DFT results

## Zr0.619Mo0.381S2 (P-3m1), chemically disordered alloy
r2SCAN+rVV10 results
mean atomic volume: 21.2 A^3/atom

## Cl1 Hf1 I5 Tl2 (I4mm)
r2SCAN+rVV10 results
mean atomic volume: 37.9 A^3/atom

## monoclinic SiAs (C2/m)
r2SCAN+rVV10 results
mean atomic volume: 22.9 A^3/atom

## Cr1 Cu1 P2 S6 (P21/c)
r2SCAN+rVV10 results
mean atomic volume: 19.7 A^3/atom
experimental value: Cr1 Cu1 P2 S6 (Pc): volume 19.53 Å³/atom (diffraction)

## pyrolusite (MnO2)
r2SCAN+U results
mean atomic volume: 9.2 A^3/atom
experimental value: volume 9.24 Å³/atom (diffraction)

## Sr(Gd0.875Y0.125)2O4 (Pnma), chemically disordered alloy
r²SCAN results
mean atomic volume: 15.1 A^3/atom

## Ag2 Cu1 N4 O12 (P-1)
r²SCAN results
mean atomic volume: 12.6 A^3/atom

## Cr1 Cu1 O4 (Imma)
r2SCAN+rVV10 results
mean atomic volume: 11.5 A^3/atom

## O4 Sn1 V1 (Cmmm)
r2SCAN+U results
mean atomic volume: 10.9 A^3/atom

## In1 Sb1 Se5 Sn2 (Cmc21)
r2SCAN+rVV10 results
mean atomic volume: 27.4 A^3/atom

## Fe3Se4 (C2/m)
r²SCAN results
mean atomic volume: 20.6 A^3/atom
experimental value: volume 17.70 Å³/atom (diffraction)

## Ca2 O4 Ti1 (Pnma)
r²SCAN results
mean atomic volume: 14.8 A^3/atom

## Co1 Nb1 O4 (C2/m)
r2SCAN+U results
mean atomic volume: 11.8 A^3/atom
experimental value: volume 11.76 Å³/atom (diffraction)

## Ga0.938Cu0.062N (P63mc), random alloy
r²SCAN results
mean atomic volume: 11.4 A^3/atom

## Ga1 Ni5 Se2 (I4/mmm)
r2SCAN+rVV10 results
mean atomic volume: 14.4 A^3/atom

## B-type Sc2O3
r²SCAN results
mean atomic volume: 11.1 A^3/atom
experimental value: Sc2O3 (Ia-3): volume 11.92 Å³/atom (diffraction)